DFT results

compound	symmetry	case	method	remark	result	experiment
GeBi2Se2Te2	I-4m2	-	DFT (PBEsol)	-	formation energy -0.10 eV/atom	-
Pb2Hg3SeTe4	Imm2	-	DFT (PBEsol)	-	volume 34.9 Å3/atom	-
Al8Mn4Lu	I4/mmm	at 8 GPa	r2SCAN meta-GGA	-	volume 13.5 Å3/atom	-
GeSi2N4	Pm	+1.5% biaxial strain in the (001) plane	DFT (PBEsol)	-	largest Ge–ligand distance in the first coordination shell 1.846 Å; ε⊥ (normal to the (001) plane) -1.187 %	-
SiGe	R3m	-0.5% biaxial strain in the (11-20) plane	GFN1-xTB (tight binding)	doubtful: the gap is so narrow that the bands may be inverted	orientationally averaged effective hole mass (harmonic average) 0.171 m0	-
In2AlAs3	P3m1	-	r²SCAN+D3(BJ)	-	volume 26.1 Å3/atom	-
Co2Fe2BC	Pm	-3% uniaxial strain along [100]	PET-OMat-S (machine-learned potential)	-	strain energy 4.084 meV/atom; uniaxial stress (tension positive) -4.546 GPa	-
C3Si5	Cmm2	-	r2SCAN meta-GGA	-	density of states N(E) averaged over approximately EF ± 0.2 eV 0.333 states/eV per atom	-
TaBiPb2O6	Pmm2	-	DFT (PBE)	-	average electron effective mass 0.54 m0	-
Ta4CN	P312	-	PET-MAD-S 1.6 (machine-learned potential)	-	formation energy -0.87 eV/atom	-
PbSrAsI	R3m	-	optB88-vdW	-	calculated smallest direct gap 1.489 eV	-
Mg3Sb2	P-3m1	-	r²SCAN+D3(BJ)	-	c33 90.95 GPa; c44 18.14 GPa; Voigt-Reuss-Hill Poisson ratio ν_VRH 0.308; polycrystalline longitudinal elastic wave velocity vl 4.332 km s⁻¹; polycrystalline shear wave velocity 2.280 km s⁻¹; θD^el 257.6 K	longitudinal speed of sound 3.79 km/s, transverse speed of sound 1.984 km/s (polycrystal, resonant ultrasound spectroscopy), Debye temperature 241 K (single crystal, calorimetric, T^3 term of low-temperature heat capacity)
double perovskite strontium copper tellurate	-	+2.4% biaxial strain in the (001) plane, other dimensions held	DFT (PBEsol)	-	net magnetization 0.10 μ_B/atom	-
D022 VNi3	I4/mmm	at 6 GPa	DFT (PBEsol)	-	volume 10.6 Å3/atom	VNi3 (I4/mmm) at ambient pressure: volume 11.14 Å³/atom (diffraction)
AlY3O6	R3	-	DFT (PBEsol)	-	volume 12.5 Å3/atom	-
Sn2ZrTiO6	Amm2	+0.75% biaxial strain in the (001) plane	r2SCAN meta-GGA	-	largest Sn–ligand distance in the first coordination shell 2.576 Å; ε⊥ (normal to the (001) plane) -0.763 %	-